With PET-OMat-S (machine-learned potential), we obtain for N substituting for B in LaB6 in Pm-3m (1 in 24) a ΔE$_{sub}$ of 2.31 eV.

Calculations on a neutral oxygen monovacancy (VO) in rutile germanium(IV) oxide in P4$_{2}$/mnm, #136 (24 atoms/cell) with HSE06@PBE yield a calculated maximum gap around the Fermi energy of 2.272 eV and a calculated electronic gap between occupied and empty levels of 2.272 eV. In experiments on undoped GeO2 (rutile, P42/mnm), the band gap is 4.68 eV (10 K, optical absorption).

With GGA-PBE, we obtain for Sr$_{2}$ZrSnO$_{6}$(100) in I4/m, #87 (d$_{slab}$ = 8.7 Å) a surface formation energy of 1.07 J/m2.

Calculations on Zn4SnGeSi2N8 in P1 with PW91 yield a conduction-band effective mass of 0.22 mₑ.